| Formula | Symmetry | System | observed | Theory | Result |
|---|---|---|---|---|---|
| antifluorite Na₂S | #225 | - | C11 81.4 GPa (antifluorite), C12 33.4 GPa (antifluorite), C44 21.3 GPa (antifluorite) | DFT-PBE | isotropic shear modulus μ (Hill approximation) 17.93 GPa; Young's modulus (Voigt–Reuss–Hill average) 44.33 GPa; elastic modulus C11 53.41 GPa; elastic modulus C12 15.27 GPa; elastic modulus C44 17.21 GPa |
| cubic CdTe | - | external pressure of 6 GPa | CdTe (F-43m) at ambient pressure: shear modulus 13.9 GPa (polycrystal); CdTe (cubic, F-43m) at ambient pressure: C11 53.3 GPa (single crystal, 300 K, ultrasonic or resonance frequency); CdTe (zincblende, F-43m) at ambient pressure: Young's modulus 37 GPa, C12 38.4 GPa, C44 20.95 GPa | DFT-PBEsol | isotropic shear modulus μ (Hill approximation) 10.64 GPa; Young's modulus (Voigt–Reuss–Hill average) 30.35 GPa; elastic modulus C11 76.10 GPa; elastic modulus C12 64.56 GPa; elastic modulus C44 16.01 GPa |
| Al₃BN₄ | #215 | - | - | DFT-PBE | isotropic shear modulus μ (Hill approximation) 145.5 GPa; Young's modulus (Voigt–Reuss–Hill average) 358.5 GPa; maximum phonon frequency at Γ (simulation cell) 752.4 1/cm; BN–AlN mixing energy (F-43m endmembers as reference) 216.8 meV atom⁻¹; Poisson's ratio νH in the Hill approximation 0.232; empirical Vickers hardness estimate 21.97 GPa |
| sederholmite (NiSe) | - | - | - | PET-OMat-S (machine-learned potential) | isotropic shear modulus μ (Hill approximation) 27.38 GPa; Young's modulus (Voigt–Reuss–Hill average) 75.86 GPa; elastic modulus C11 151.8 GPa; elastic modulus C12 98.24 GPa; elastic modulus C13 83.43 GPa; elastic modulus C33 158.0 GPa |
| TaTiCN | #156 | - | - | PET-OMat-S (machine-learned potential) | isotropic shear modulus μ (Hill approximation) 108.7 GPa; Young's modulus (Voigt–Reuss–Hill average) 286.9 GPa; elastic modulus C11 479.0 GPa; elastic modulus C12 168.3 GPa; elastic modulus C13 146.2 GPa; elastic modulus C33 505.0 GPa |
| rock-salt SrS | Fm-3m | at 4 GPa | - | DFT-PBEsol | isotropic shear modulus μ (Hill approximation) 39.06 GPa; Young's modulus (Voigt–Reuss–Hill average) 98.81 GPa; elastic modulus C11 165.2 GPa; elastic modulus C12 22.50 GPa; elastic modulus C44 25.48 GPa |
| AgNi₃Mg₄Sb₄ | #215 | - | - | DFT-PBEsol | isotropic shear modulus μ (Hill approximation) 44.19 GPa; Young's modulus (Voigt–Reuss–Hill average) 113.1 GPa; maximum phonon frequency at Γ (simulation cell) 268.2 1/cm; MgNiSb–MgAgSb mixing energy (F-43m endmembers as reference) -2.432 meV atom⁻¹; Poisson's ratio νH in the Hill approximation 0.280; longitudinal wave speed cL in a polycrystal 4.795 km s⁻¹ |
| xenotime-type LuPO₄ | - | - | shear modulus 73.3 GPa (Hill average of elastic constants measured by Brillouin scattering), Young's modulus 192.1 GPa (Hill average of elastic constants measured by Brillouin scattering), C11 320 GPa (Brillouin scattering), C12 36 GPa (Brillouin scattering), C13 115 GPa (Brillouin scattering), C33 382 GPa (Brillouin scattering) | PET-OMAD-S (machine-learned potential) | isotropic shear modulus μ (Hill approximation) 68.72 GPa; Young's modulus (Voigt–Reuss–Hill average) 172.2 GPa; elastic modulus C11 211.2 GPa; elastic modulus C12 54.29 GPa; elastic modulus C13 60.32 GPa; elastic modulus C33 284.0 GPa |
| LiAsCl6 | R-3 | - | - | PET-MAD-S 1.6+D3(BJ) (machine-learned potential) | isotropic shear modulus μ (Hill approximation) 13.66 GPa; Young's modulus (Voigt–Reuss–Hill average) 34.06 GPa; elastic modulus C11 40.83 GPa; elastic modulus C12 11.16 GPa; elastic modulus C13 11.67 GPa; elastic modulus C33 52.08 GPa |
| B2 CdCa | #221 | - | - | PET-OMAD-S (machine-learned potential) | isotropic shear modulus μ (Hill approximation) 19.81 GPa; Young's modulus (Voigt–Reuss–Hill average) 50.26 GPa; elastic modulus C11 50.43 GPa; elastic modulus C12 29.08 GPa; elastic modulus C44 29.94 GPa; Poisson's ratio νH in the Hill approximation 0.269 |
| TiSiO₄ | #65 | - | - | rigid-ion Morse (force field) | isotropic shear modulus μ (Hill approximation) 128.7 GPa; Young's modulus (Voigt–Reuss–Hill average) 332.7 GPa; Poisson's ratio νH in the Hill approximation 0.293; longitudinal wave speed cL in a polycrystal 10.31 km s⁻¹; polycrystalline shear wave velocity 5.579 km s⁻¹; Debye temperature derived from elastic moduli 879.3 K |
| wurtzite ZnO | #186 | +2.25% [0001] uniaxial strain | unstrained ZnO (P63mc): Young's modulus 122 GPa (single crystal); unstrained ZnO (hexagonal, P63mc): C13 106.1 GPa; unstrained ZnO (zincite, P63mc): shear modulus 46.8 GPa (298 K, isotropic average), C11 209.7 GPa (single crystal, 298 K), C12 121.1 GPa (single crystal, 298 K) | DFT-PBEsol | isotropic shear modulus μ (Hill approximation) 40.85 GPa; Young's modulus (Voigt–Reuss–Hill average) 111.8 GPa; elastic modulus C11 195.1 GPa; elastic modulus C12 117.0 GPa; elastic modulus C13 104.5 GPa |